First-principles data

GGA-PBEsol predicts that MgCu2-type SrAl2 [Fd-3m] has a volumetric mass density of 3.410 g/cc, an average nearest-neighbour interatomic distance of 3.066 angstrom, a lattice constant a of 8.201 angstrom and a mean bond length between the Sr site and its 16 nearest neighbours of 3.438 angstrom. As measured, SrAl2 (Fd-3m) has a = 8.325 Å. As measured, SrAl2 (orthorhombic, Imma) has a density of 3.12 g/cm³.
GGA-PBE gives SrScGaO4 [I4mm] a volumetric mass density of 4.980 g/cc, an average nearest-neighbour interatomic distance of 1.963 angstrom, a lattice constant a of 3.798 angstrom, a lattice constant c of 12.31 angstrom and a mean bond length between the Sc site and its 9 nearest neighbours of 2.528 angstrom.
GGA-PBEsol gives Sr₂HfTiO₆ [I4/m] a volumetric mass density of 6.549 g/cc, an average nearest-neighbour interatomic distance of 2.095 angstrom, a lattice constant a of 5.599 angstrom, a lattice constant c of 8.050 angstrom and a mean bond length between the Ti site and its 6 nearest neighbours of 1.959 angstrom.
GGA-PBE predicts that HfCrGa₄ [Pmmm] has a volumetric mass density of 8.318 g/cc, an average nearest-neighbour interatomic distance of 2.653 angstrom, a lattice constant a of 2.967 angstrom, a unit-cell edge length b of 4.205 angstrom, a lattice constant c of 8.151 angstrom and a mean bond length between the Cr site and its 14 nearest neighbours of 2.940 angstrom.